First-principles data

| crystal | space group | system | theory | result | lab value |
|---|---|---|---|---|---|
| Heusler LaAg₂In | - | - | PBE | crystallographic density D_x 8.17 g/cm³; atomisation energy per atom 3.27 eV atom⁻¹; N(E_F) 0.40 per eV per atom | - |
| CsCoFeO₄ | P31c | - | r2SCAN+U | ΔH_f -1.43 eV atom⁻¹ | - |
| SrInC6Se2 | P3 | - | r2SCAN+rVV10 | atomic volume 18.1 A^3/atom | - |
| YZrN | R3̄m | NM calculation | rev-vdW-DF2 | atomic volume 18.1 A^3/atom | - |
| NpTa₂O₆ | P4/mmm | - | r2SCAN | atomic volume 13.8 A^3/atom | - |
| LiCo₃O₄ | Pmn2₁ | - | r2SCAN | net magnetic moment μ 0.00 μB per atom | - |
| wurtzite beryllium telluride | - | - | HSE06 | atomic volume 22.3 A^3/atom | - |
| scheelite-type rubidium periodate | - | - | r2SCAN | atomic volume 19.1 A^3/atom | volume 19.04 Å³/atom (diffraction) |
| Hf3Nb2Ir3 | P63/mcm | - | r2SCAN | crystallographic density D_x 14.92 g/cm³; energy above the convex hull of competing phases 12 meV per atom; atomisation energy per atom 7.46 eV atom⁻¹; N(E_F) 0.84 per eV per atom | - |
| Li₆Rh₃Si | P6̄m2 | - | PBE | ΔH_f -0.24 eV atom⁻¹ | - |
| LiMn₂CrO₆ | R3 | - | PBE | ΔH_f -1.85 eV atom⁻¹ | - |
| vanadium(III) oxide (V₂O₃) | Cmc2₁ | - | r2SCAN+U | net magnetic moment μ 0.80 μB per atom | - |